Computed values

crystal & symmetry & system & functional & theoretical bandgap [eV] & experiment \\
\hline
Ruddlesden-Popper SnBa₂O₄ & - & - & WC & 2.70 & - \\
cubic BAs & F-43m & +2.4% biaxial strain in the (110) plane, other dimensions held & DFT (LDA) & 1.06 & unstrained BAs (cubic (zinc blende), F-43m): band gap 1.82 eV (single crystal, 300 K, UV-visible absorption) \\
rock-salt SrO & Fm-3m, cubic & +0.5% biaxial strain in the (111) plane & PBEsol+D3(BJ) & 3.18 & unstrained SrO (Fm-3m): band gap 5.8 eV \\
Be₂MgN₂ & P-3m1, trigonal & - & GW (G0W0@PBE) & 5.63 & - \\